{"compound": "intermetallic HfAgZn", "space_group": "P4/nmm, no. 129", "method": "GGA-PBEsol", "volume [Å³ per atom]": 17.3}
{"compound": "intermetallic CaBi", "space_group": "P4/mmm, no. 123", "method": "BEEF-vdW", "volume [Å³ per atom]": 32.2}
{"compound": "ST12 Si", "method": "r²SCAN", "volume [Å³ per atom]": 18.3, "measured": "Si (Fd-3m): volume = 20.02 Å³/atom (300 K, diffraction)"}
{"compound": "Li3Ta2NbCo3Al3", "space_group": "Imm2", "method": "r²SCAN", "volume [Å³ per atom]": 12.9}
{"compound": "scandium cobalt germanide Sc₄Co₃Ge", "space_group": "P4/mmm, no. 123", "method": "MACE-MPA-0 (machine-learned potential)", "volume [Å³ per atom]": 16.1}
{"compound": "MgZnS2", "space_group": "P3m1", "method": "PET-OMat-S (machine-learned potential)", "volume [Å³ per atom]": 21.7}
{"compound": "intermetallic Cu₂NiSn", "space_group": "P4/nmm, no. 129", "method": "GGA-PBEsol", "volume [Å³ per atom]": 13.3, "measured": "Cu2NiSn (Fm-3m): volume = 13.26 Å³/atom (diffraction)"}
{"compound": "intermetallic Mg₅In₄Al", "space_group": "P4/mmm, no. 123", "method": "PET-OMAD-S (machine-learned potential)", "volume [Å³ per atom]": 21.7}
{"compound": "intermetallic Zr₅TiNbBi", "space_group": "Amm2, no. 38", "method": "r2SCAN+SOC", "volume [Å³ per atom]": 21.9}
{"compound": "Pd3AgAu4In4", "space_group": "P3m1", "method": "GGA-PBEsol", "volume [Å³ per atom]": 17.5}
{"compound": "Ga5NP4", "space_group": "Imm2", "method": "GFN1-xTB (tight binding)", "volume [Å³ per atom]": 20.5}
{"compound": "manganese molybdenum phosphide MnMoP₂", "space_group": "P6₃/mmc, no. 194", "method": "GGA-PBEsol", "volume [Å³ per atom]": 13.1}
{"compound": "PtPS", "space_group": "P213", "method": "PET-MAD-S 1.6 (machine-learned potential)", "volume [Å³ per atom]": 16.5}
{"compound": "ruthenium cobalt aluminum silicide RuCo₄AlSi₄", "space_group": "Amm2, no. 38", "method": "PET-OMat-S (machine-learned potential)", "volume [Å³ per atom]": 11.4}
{"compound": "calcium cobalt arsenide CaCo₄As₂", "space_group": "P4₂/mnm, no. 136", "method": "GGA-PBEsol", "volume [Å³ per atom]": 13.3}
{"compound": "Na₄Cd₄AsP₃", "space_group": "P-43m, no. 215", "method": "HSE06", "volume [Å³ per atom]": 22.1}